Calculated properties

* tetragonal VLaO4: PBE0 computed band-gap energy 5.29 eV [experiment: VLaO4 (monoclinic monazite, P21/c): band gap = 3.5 eV (powder)]
* InCsO2 (R3m): PBEsol computed band-gap energy 2.18 eV
* In3Cu3Pd2 (P-62m), same cell size and shape as Pd2Au3In3: PBEsol computed band-gap energy 0.00 eV
* Pb2CsFrF6 (Fm-3m), biaxial ε∥ = -2.4%, (111) plane: B3LYP computed band-gap energy 4.34 eV